Compound  Symmetry  experimental value  Theory  Formation enthalpy [eV/atom]
MoTe2  R3m  MoTe2 (P21/m): formation enthalpy -84 kJ/mol (powder, 298.15 K, quoted from O'Hare and Hope)  HSE06+D3  -0.33